First-principles data

compound & space group & case & method & remark & result & experiment \\
\hline
YZnAsO & R-3m & (11-20) surface, 3.9 Å film & PBEsol & - & computed E$_{g}$^dir 1.681 eV & bulk YZnAsO (P4/nmm): band gap = 1.9 eV (optical) \\
Sc$_{3}$Te$_{4}$ & Cmmm & Br on the Te site (BrTe) (5-fold site), 1 in 16 & r²SCAN+SOC & doubtful: it includes the strain energy of another functional's geometry & substitution energy E$_{sub}$ 0.13 eV & - \\